When In₆S₇ (P2₁/m, #11) (structure from r2SCAN relaxation) is calculated with DD-r2SCANH with spin-orbit coupling, the calculated lowest direct bandgap is 0.95 eV. When it is measured, the band gap is 0.64 eV (single crystal, electrical conductivity and Hall coefficient against temperature). We ran PBEsol on USi₂ (I4₁/amd, #141) and found that its formation energy per atom is -0.32 eV atom⁻¹. Measurements on it find a formation enthalpy of -129.7 kJ/mol (tetragonal, 298 K). We ran HSEsol on zircon-type LuVO₄ and found that its calculated lowest direct bandgap is 4.58 eV. In experiments on LuVO4 (I41/amd), the band gap is 3.8 eV (single crystal). We ran r²SCAN on Cr₂AlC MAX phase and found that its bulk modulus K is 168 GPa. Measurements on it find a bulk modulus of 166 GPa (anvil cell compression). When GdPd₃ (Pm-3m, #221) is calculated with r2SCAN+rVV10, the binding energy per atom relative to free atoms is 5.26 eV atom⁻¹. When scheelite-type PbWO₄ is calculated with vdW-DF-cx, the bulk modulus K is 74 GPa. Experimentally, PbWO4 (I41/a) has a bulk modulus of 66 GPa (powder, equation of state fitted to measured pressure-volume data). When orthorhombic SrPbO₃ (Pnma, #62) is calculated with r²SCAN, the volume per atom is 14.8 Å³/atom. As measured, it has a volume of 14.54 Å³/atom (diffraction). When C15 LaPt₂ is calculated with optB88-vdW, the net magnetization is 0.00 Bohr magnetons per atom. When ThCr2Si2-type LaPd₂As₂ is calculated with PBEsol, the formation energy per atom is -0.94 eV atom⁻¹. When KTP-type TlTiO(PO₄) is calculated with B3LYP, the electronic contribution to the dielectric constant is 3.78. When CsTmZnTe₃ (Cmcm, #63) (structure relaxed with r2SCAN+rVV10) is calculated with G0W0@HSE06 (remark: 4f levels left out), the calculated lowest direct bandgap is 2.85 eV. When yttrium gallium garnet (Y₃Ga₅O₁₂) is calculated with r²SCAN, the calculated band gap is 4.27 eV. Experimentally, Y3Ga5O12 (Ia-3d) has a band gap of 6.6 eV (garnet, 298 K). When orthorhombic GeS (structure relaxed with r2SCAN+rVV10) is calculated with mTASK, the calculated band gap is 1.82 eV. When it is measured, the band gap is 1.65 eV (orthorhombic, direct). We ran r²SCAN on orthorhombic Ag₂CrO₄ and found that its binding energy per atom relative to free atoms is 4.11 eV atom⁻¹. When CsCl-type LuPd (Pm-3m, #221) is calculated with BEEF-vdW, the formation energy per atom is -0.90 eV atom⁻¹. When 3C-SiC (F-43m, #216) is calculated with r2SCAN0, the calculated lowest direct bandgap is 6.79 eV. In experiments on SiC (F-43m), the smallest direct gap is 6.0 eV (cubic, 300 K).